Simulation summary

Q: What does r²SCAN+D3(BJ) give for Sn4S6SeTe in P3m1, No. 156?
A: The DOS near E_F (about ±0.4 eV) is 0.148 states/eV per atom.

Task: estimate the BLYP result for Sr2Ca6RhAg in Fm-3m.
Answer: DOS near E_F (about ±0.4 eV) 0.653 states/eV per atom

Q: What does optB88-vdW give for W_Sc in Sc3RuGa3Ge2 in P31m, No. 157 (1 of 9 replaced)?
A: The DOS near E_F (about ±0.4 eV) is 0.365 states/eV per atom.

Task: estimate the HSE03 result for Hf2MnO3 in P-62c, No. 190.
Answer: DOS near E_F (about ±0.4 eV) 0.198 states/eV per atom, largest on-site spin moment 4.158 Bohr magnetons and ΔH_mix relative to HfO (P-62m) and MnO (P-62m) 17.93 meV/atom

Q: What does HSE give for Y5PdAl4 in P4/mmm, No. 123?
A: The DOS near E_F (about ±0.4 eV) is 0.362 states/eV per atom.

Q: What does GGA-PBEsol give for Au2In2SnSb in P-4m2, No. 115?
A: The DOS near E_F (about ±0.4 eV) is 0.407 states/eV per atom.

Task: estimate the GGA-PBEsol result for neutral Ga_Ti (site 2 of 2) in Ti4GaSiC2 in P-6m2, No. 187 (32-site supercell).
Answer: DOS near E_F (about ±0.4 eV) 0.357 states/eV per atom

Task: estimate the AM05 result for Heusler NbCo2Al in Fm-3m.
Answer: DOS near E_F (about ±0.4 eV) 0.641 states/eV per atom, spin polarization near the Fermi level 1.92 % and largest on-site spin moment 0.954 Bohr magnetons
Measurements on NbCo2Al (Fm-3m) find an ordered moment of 0.67 μB (for Co).

Task: estimate the optB88-vdW result for a neutral Pt vacancy (next to 4 Ge) in NbPtGe in P21/m (36-atom cell).
Answer: DOS near E_F (about ±0.4 eV) 0.594 states/eV per atom

Q: What does vdW-DF3-opt2 give for rhombohedral Bi in R-3m, No. 166 (remark: doubtful)?
A: The DOS near E_F (about ±0.4 eV) is 0.195 states/eV per atom.

Q: What does r²SCAN+rVV10 give for Ni substituting for Zn in ZnC in P63/mmc (6.25% Ni)?
A: The DOS near E_F (about ±0.4 eV) is 0.169 states/eV per atom.

Task: estimate the SOGGA result for SrRhNiGa2 in I-4m2.
Answer: DOS near E_F (about ±0.4 eV) 0.477 states/eV per atom

Task: estimate the mBEEF result for Mo_Ta (next to 6 Ir, 5 Si and 4 Ta) in ZrTa3Ir4Si4 in Pm, No. 6 (1 of 6 replaced).
Answer: DOS near E_F (about ±0.4 eV) 0.378 states/eV per atom

Task: estimate the optB86b-vdW result for ZrAuAl2 in P4/mmm, No. 123.
Answer: DOS near E_F (about ±0.4 eV) 0.406 states/eV per atom

Task: estimate the GGA-PBEsol result for neutral C_i in Ti2Nb3CN4 in P-6m2, No. 187 (40-site supercell).
Answer: DOS near E_F (about ±0.4 eV) 0.415 states/eV per atom

Q: What does HISS give for Y substituting for Sr in SrPdIn4 in P21/m (1 in 4)?
A: The DOS near E_F (about ±0.4 eV) is 0.299 states/eV per atom.

Q: What does TM give for O substituting for N (site 3 of 4) in Hf5Zr2C3N4 in Cm (1 in 12)?
A: The DOS near E_F (about ±0.4 eV) is 0.247 states/eV per atom.

Task: estimate the BEEF-vdW result for Ba_La in LaAu3As2 in P-1, No. 2 (1 of 4 replaced).
Answer: DOS near E_F (about ±0.4 eV) 0.253 states/eV per atom

Q: What does TPSS give for neutral V_Hf in Hf6Zr2N in Fm-3m, No. 225 (36-site supercell)?
A: The DOS near E_F (about ±0.4 eV) is 1.056 states/eV per atom.

Task: estimate the optB86b-vdW result for La2InGe2 in P4/mbm, No. 127.
Answer: DOS near E_F (about ±0.4 eV) 0.479 states/eV per atom

Task: estimate the GGA-PBEsol result for Y2Rh3Si in R-3m, No. 166.
Answer: DOS near E_F (about ±0.4 eV) 0.507 states/eV per atom

Q: What does GGA-PBEsol give for neutral Zn_Ga (site 2 of 3) in Ca2Zn3Ga4Al in P-4m2, No. 115 (40-site supercell)?
A: The DOS near E_F (about ±0.4 eV) is 0.291 states/eV per atom.

Task: estimate the AM05 result for Ti2MnPt2CuAl2 in P-4m2, No. 115.
Answer: DOS near E_F (about ±0.4 eV) 0.609 states/eV per atom

Task: estimate the HSE result for Ge_Al in Au6CuAl2 in Fmmm, No. 69 (1 of 6 replaced).
Answer: DOS near E_F (about ±0.4 eV) 0.259 states/eV per atom